First-principles data

## InScN2 (R3m)
GGA-PBEsol results
configurational energy (P-4m2 ordering taken as zero): -3.593 meV/atom

## B1-molybdenum mononitride
r²SCAN+D3(BJ) results
DOS within ~0.2 eV of E_F: 0.827 states/eV per atom
average Fermi velocity: 6.158 10⁵ m/s
energy relative to the P63/mmc phase: 419.1 meV/atom

## orthorhombic WMo (Cmmm), +2% isotropic strain within the (010) plane
GGA-PBE results
volume per atom: 16 Å³ per atom

## orthorhombic TiVO4 (Pmmm)
GGA-PBEsol results
DOS within ~0.4 eV of E_F: 0.396 states/eV per atom
electron spin polarization in an energy window around E_F: 89.07 %
maximum local spin moment: 0.814 Bohr magnetons

## tetragonal Mn2AsCl (P4mm), +2.4% isotropic strain within the (001) plane
HSEsol results
net magnetization: 0.0 μB/atom

## kagome LuMn6Sn6, +2% isotropic strain within the (0001) plane
DFT-LDA results
volume per atom: 17 Å³ per atom

## TaNb3P4 (C2)
GGA-PBEsol results
lowest zone-center optical phonon frequency (negative if imaginary): 141.0 cm^-1

## monoclinic As2Sb2S3Te3 (Cm)
PBE+D3(BJ) results
volume per atom: 25 Å³ per atom

## eta-Cu2In (P6_3/mmc), pressurized to 5 GPa
r²SCAN results
calculated bandgap energy: 0.0 eV

## trigonal LaYSc2O6 (P3m1)
GGA-PBE results
remark: doubtful
harmonic mean of the directional hole effective masses: 1.264 m₀

## cubic hafnium(III) nitride (Fm-3m), pressurized to 9 GPa
AM05 results
remark: without LO-TO splitting
maximum zone-center phonon frequency (no LO-TO splitting): 525 cm^-1

## trigonal InGa5NAs5 (P3m1)
GGA-PBEsol results
density ρ: 5.447 g/cm3
average nearest-neighbor distance: 2.367 Å
cell parameter a: 3.930 Å
unit-cell edge length c: 19.42 Å
mean bond length between the N site and its 4 nearest neighbours: 2.270 Å

## tetragonal RuFe2Pd (P4/mmm), pressurized to 8 GPa
r²SCAN results
remark: doubtful
net magnetization: 0.0 μB/atom

## monoclinic ZrWO5 (Pm), +1% isotropic strain within the (001) plane
GGA-PBEsol results
volume per atom: 14 Å³ per atom

## colquiriite-type lithium strontium hexafluoroaluminate
GGA-PBE results
remark: doubtful
harmonic mean of the directional hole effective masses: 7.227 m₀

## safflorite (cobalt diarsenide) (Pnnm)
r²SCAN results
volume per atom: 15 Å³ per atom
lab value: CoAs2 (P21/c): volume 15.42 Å³/atom (diffraction)

## trigonal Mg2Zn2S3Se (P3m1)
GGA-PBEsol results
ΔE_f: -1.1 eV per atom

## cubic YScFe4 (F-43m)
GGA-PBEsol results
cell parameter a: 6.984 Å
density ρ: 6.964 g/cm3
average nearest-neighbor distance: 2.605 Å

## tetragonal Pt3Fe (P4/mmm)
GGA-PBEsol results
DOS within ~0.4 eV of E_F: 0.985 states/eV per atom
maximum local spin moment: 3.294 Bohr magnetons
lab value: Pt3Fe (Pm-3m): ordered moment 3.3 μB (for Fe, neutron diffraction)

## trigonal CdZn5OTe5 (P3m1)
SevenNet-l3i5 (machine-learned potential) results
volume per atom: 28 Å³ per atom

## hexagonal Mg3SSe2 (P-6m2)
HSE06@PBE results
calculated minimum direct energy gap: 2.751 eV

## rhombohedral Pb4SnSe5 (R-3m)
GGA-PBEsol results
cell parameter a: 4.293 Å
unit-cell edge length c: 52.61 Å
density ρ: 7.965 g/cm3
average nearest-neighbor distance: 3.029 Å
shortest center-to-vertex distance in the Se coordination polyhedron: 2.988 Å
d_max from Se to its first coordination shell: 3.053 Å

## orthorhombic NbNBr (Pmn2_1), +1.5% strain along [100], no Poisson relaxation
r²SCAN+D3(BJ) results
DOS within ~0.2 eV of E_F: 0.423 states/eV per atom
strain energy E_s: 2.317 meV/atom
tension-positive uniaxial stress: 2.280 GPa

## pyrochlore lead pyrotantalate (Fd-3m)
GGA-PBEsol results
calculated minimum direct energy gap: 1.704 eV